{"formula": "Hf2Zr2RuRh3", "sg": "Amm2", "case": "1 + 1 superlattice", "xc": "HSE06", "remark": "doubtful: it includes the strain energy of another functional's geometry", "enthalpy of formation [eV atom⁻¹]": -1.01}
{"formula": "L10 CoPt", "sg": "P4/mmm", "xc": "PBEsol", "mass per unit volume [g/cm^3]": 16.34, "⟨d_NN⟩ [Å]": 2.623, "unit-cell parameter a [Å]": 2.654, "unit-cell parameter c [Å]": 3.665, "average nearest-neighbor distance around Co (CN = 12) [Å]": 2.634, "experiment": "a = 2.691, c = 3.684 Å (diffraction); CoPt (phase not stated): density 15.7 g/cm³ (X-ray density)"}
{"formula": "trigonal Ca2VO3 (calcium vanadium oxide)", "sg": "P-3m1", "xc": "MACE-MPA-0 (machine-learned potential)", "remark": "not the ground state", "isotropic shear modulus μ (Hill approximation) [GPa]": 84.38, "Hill Young's modulus E_H [GPa]": 206.4, "C11 [GPa]": 240.9, "C12 [GPa]": 72.28, "C13 [GPa]": 66.52, "C33 [GPa]": 226.7}
{"formula": "orthorhombic Li4SiGeTe6", "sg": "Pmm2", "case": "periodic 2/2 multilayer", "xc": "HISS", "calculated electronic band gap [eV]": 0.95}
{"formula": "rhombohedral magnesium carbodiimide", "sg": "R-3m", "xc": "PBEsol", "electron band mass [m_e]": 0.95}
{"formula": "trigonal MgYCuP2 (magnesium yttrium copper phosphide)", "sg": "P3m1", "xc": "PET-OMAD-S (machine-learned potential)", "C44 [GPa]": 41.98, "Hill-averaged Poisson ratio": 0.265, "longitudinal sound speed in the polycrystalline material [km/s]": 5.687, "transverse elastic wave velocity in the polycrystal [km/s]": 3.217, "Debye temperature (elastic) [K]": 403.8}
{"formula": "orthorhombic Co-Ni-Fe compound CoNiFe2", "sg": "Imm2", "xc": "r²SCAN", "near-Fermi-level density of states (DOS, window half-width ≈ 0.4 eV) [states/eV per atom]": 0.844, "spin polarisation near the Fermi level [%]": -69.35, "maximum atom-resolved spin moment [μB]": 2.685}
{"formula": "cubic Hf-Fe-Zn compound HfFeZn4", "sg": "F-43m", "xc": "SevenNet-0 (machine-learned potential)", "bulk elastic modulus [GPa]": 117}